GaAlAsSb (R3m), +3% shear strain between [1-100] and [11-20] | HSE06@PBE | calculated bandgap energy 0.9 eV
In3Al5N8 (Cm) | PBEsol | calculated bandgap energy 1.6 eV
ordered In0.25Sc0.75N (Pmm2), ε_biax = +2% in the (001) plane | HSE06 | calculated bandgap energy 2.4 eV
K2 O6 Sb1 Ta1 (P4/mmm) | r²SCAN | calculated bandgap energy 1.3 eV
In2Ga2Al3P7 (I-4m2), -2% uniaxial strain along [001] | LDA | calculated bandgap energy 1.4 eV
MoSSe (P3m1), +1.5% biaxial strain in the (0001) plane | GFN1-xTB (tight binding) (remark: doubtful: it relaxed to a cell whose proportions differ from the given one's by over 8%) | calculated bandgap energy 0.4 eV [experimental value: MoSSe (P3m1): band gap 1.96 eV (film, 1 layer, 13 K, scanning tunnelling spectroscopy)]
Mo1 Se1 Te1, two-dimensional crystal, +1.5% equibiaxial in-plane strain | r²SCAN+rVV10 | calculated bandgap energy 0.0 eV
ordered Sn0.375Si0.125Ge0.5 (P3m1), ε_biax = -1.5% in the (11-20) plane | PBE | calculated bandgap energy 0.0 eV